{"compound": "Ni3Sb2", "space_group": "Ibam", "system": "+2% biaxial strain parallel to (001)", "method": "SevenNet-0 (machine-learned potential)", "atomic volume [Å³ per atom]": 16.4}
{"compound": "Sc5MnPd4", "space_group": "P4/mmm", "system": "ferromagnetic (100) planes stacked antiferromagnetically", "method": "DFT (r2SCAN)", "atomic volume [Å³ per atom]": 18.2}
{"compound": "Mg7S5SeTe", "space_group": "R3m", "method": "MACE-MPA-0 (machine-learned potential)", "atomic volume [Å³ per atom]": 19.3}
{"compound": "C4H5NO3", "space_group": "P2_12_12_1", "system": "pressure: 3 GPa", "method": "r2SCAN+D3(BJ)", "atomic volume [Å³ per atom]": 7.8, "experiment": "C4H5NO3 (P212121) at ambient pressure: volume 9.41 Å³/atom (133 K, diffraction)"}
{"compound": "Ba5Sb2OSe", "space_group": "P4/mmm", "method": "hybrid DFT (HSE06)", "atomic volume [Å³ per atom]": 37.1}
{"compound": "Cu2SiSe3", "space_group": "Cm", "system": "Imm2 order", "method": "DFT-PBEsol", "atomic volume [Å³ per atom]": 20.4}
{"compound": "La2SbSe", "space_group": "Imma", "method": "DFT-PBEsol", "atomic volume [Å³ per atom]": 30.5}
{"compound": "CsKMgPb", "space_group": "Ama2", "method": "WC", "atomic volume [Å³ per atom]": 43.0}
{"compound": "NpPd2Si2", "space_group": "I4/mmm", "system": "+1.2% biaxial strain parallel to (110)", "method": "CHGNet 0.3.0 (machine-learned potential)", "remark": "not the ground state", "atomic volume [Å³ per atom]": 17.1}
{"compound": "epsilon-FeSi", "system": "pressure: 4 GPa", "method": "DFT (r2SCAN)", "atomic volume [Å³ per atom]": 10.5}
{"compound": "MgNi5Al2", "space_group": "I4/mmm", "method": "DFT (r2SCAN)", "atomic volume [Å³ per atom]": 11.7}
{"compound": "LiAl2", "space_group": "Fm-3m", "method": "PET-OMat-S (machine-learned potential)", "atomic volume [Å³ per atom]": 17.6}
{"compound": "C5H7N3O3", "space_group": "P2_1/c", "method": "rVV10", "atomic volume [Å³ per atom]": 9.1, "experiment": "volume 9.42 Å³/atom (90 K, diffraction)"}
{"compound": "Hf3PtS2Se6", "space_group": "P2/m", "system": "+0.5% uniaxial strain along [010]", "method": "HSE06+D3", "atomic volume [Å³ per atom]": 24.0}
{"compound": "Y2Ni4AlSi3", "space_group": "P-4m2", "system": "+0.8% biaxial strain parallel to (001)", "method": "DFT-PBEsol", "atomic volume [Å³ per atom]": 14.9}
{"compound": "CsZnH3", "space_group": "Pm-3m", "method": "DFT (r2SCAN)", "atomic volume [Å³ per atom]": 13.7}
{"compound": "Cr7Ge", "space_group": "Pm-3", "system": "+1% biaxial strain parallel to (111)", "method": "hybrid DFT (HSE06)", "atomic volume [Å³ per atom]": 11.5}
{"compound": "YTe", "space_group": "P-6m2", "method": "DFT-PBEsol", "atomic volume [Å³ per atom]": 28.3, "experiment": "YTe (Fm-3m): volume 28.30 Å³/atom (diffraction)"}
{"compound": "Al", "space_group": "Pa-3", "method": "DFT-PBEsol", "atomic volume [Å³ per atom]": 16.9, "experiment": "Al (Fm-3m): volume 16.41 Å³/atom (diffraction)"}
{"compound": "In2AlPAs2", "space_group": "Imm2", "method": "DFT (r2SCAN)", "atomic volume [Å³ per atom]": 25.5}
{"compound": "Ta2W3Ti2", "space_group": "R-3m", "method": "AM05", "atomic volume [Å³ per atom]": 16.2}
{"compound": "SnC", "space_group": "R3m", "method": "DFT (r2SCAN)", "atomic volume [Å³ per atom]": 16.1}
{"compound": "Rb2SiSb2", "space_group": "Ibam", "system": "+0.5% biaxial strain parallel to (010)", "method": "hybrid DFT (HSE06)", "atomic volume [Å³ per atom]": 39.9}
{"compound": "GeH2F2", "space_group": "C2/m", "method": "DFT (LDA)", "remark": "doubtful: it relaxed to a cell whose proportions differ from the given one's by over 8%", "atomic volume [Å³ per atom]": 11.8}
{"compound": "MnFe5Ni2", "space_group": "P42/mmc", "method": "PET-OMat-S (machine-learned potential)", "atomic volume [Å³ per atom]": 11.4}
{"compound": "CuS2C2O6F6", "space_group": "P-1", "system": "-1.5% axial strain in the [010] direction", "method": "rev-vdW-DF2", "atomic volume [Å³ per atom]": 12.5, "experiment": "unstrained CuS2C2O6F6 (P-1): volume 13.02 Å³/atom (diffraction)"}
{"compound": "Al4ZrTi2O12", "space_group": "R-3", "system": "+1.5% axial strain in the [11-20] direction", "method": "DFT-PBEsol", "atomic volume [Å³ per atom]": 9.8}
{"compound": "ZrSnSe2S2", "space_group": "P-4", "system": "pressure: 3 GPa", "method": "rSCAN", "atomic volume [Å³ per atom]": 26.9}
{"compound": "LaCrS3", "space_group": "R-3", "method": "DFT-PBEsol", "atomic volume [Å³ per atom]": 19.2}
{"compound": "anti-rutile Ti2N", "system": "-1.5% axial strain in the [001] direction", "method": "DFT (r2SCAN)", "atomic volume [Å³ per atom]": 12.2, "experiment": "unstrained Ti2N (P42/mnm): volume 12.37 Å³/atom (diffraction)"}
{"compound": "Sr2ScRuO6", "space_group": "P4/mmm", "system": "P4/mmm ordering, 67% unlike pairs", "method": "SevenNet-0 (machine-learned potential)", "atomic volume [Å³ per atom]": 13.2}
{"compound": "Co2Ni3PtSi6", "space_group": "Pm", "method": "DFT (r2SCAN)", "atomic volume [Å³ per atom]": 11.8}